AlNbO4 in F-43m by PET-OMat-S (machine-learned potential) => atomic volume 24 Å³/atom
monoclinic BeCd2Te3 in Cc by HISS+SOC => atomic volume 30 Å³/atom
rhombohedral Al2P2Sr in R-3m by PBEsol+D3(BJ) => atomic volume 22 Å³/atom
tetragonal BaP2Ti2 in I4/mmm by DFT-LDA => atomic volume 21 Å³/atom
Zn2SnSiO6 in R3 by SevenNet-0+D3(BJ) (machine-learned potential) => atomic volume 10 Å³/atom
tetragonal Li3NaSe2 in P-4m2 by r2SCAN meta-GGA => atomic volume 20 Å³/atom
tetragonal CuNiZr4 in I422 by HSE06 hybrid DFT => atomic volume 19 Å³/atom
trigonal Ba2CaNbO9SrTa in P3m1 by MACE-MPA-0 (machine-learned potential) => atomic volume 16 Å³/atom
orthorhombic Pt3Sc2Zr in Immm by r2SCAN meta-GGA => atomic volume 19 Å³/atom
tetragonal Ba2ClGaO3 in P4/nmm by DFT (PBEsol) => atomic volume 17 Å³/atom
α-tin monosulfide in Pnma by BLYP (remark: doubtful: it relaxed to a cell whose proportions differ from the given one's by over 8%) => atomic volume 32 Å³/atom [experiment: volume = 24.19 Å³/atom (diffraction)]
CrB-type nickel monoboride by SCAN => atomic volume 8 Å³/atom [experiment: volume = 8.02 Å³/atom (diffraction)]
orthorhombic GeSi2Ti2V in Cmmm by SG4 => atomic volume 14 Å³/atom
rhombohedral ZnCN2 (zinc cyanamide) in R-3m by r2SCAN meta-GGA => atomic volume 11 Å³/atom [experiment: ZnCN2 (I-42d): volume = 13.16 Å³/atom (293 K, diffraction)]
RbLi2BiBr3Cl3 in P1 by PET-MAD-S 1.6 (machine-learned potential) => atomic volume 32 Å³/atom
hexagonal Mo3Ru4V in P-6m2 by MACE-MPA-0 (machine-learned potential) => atomic volume 15 Å³/atom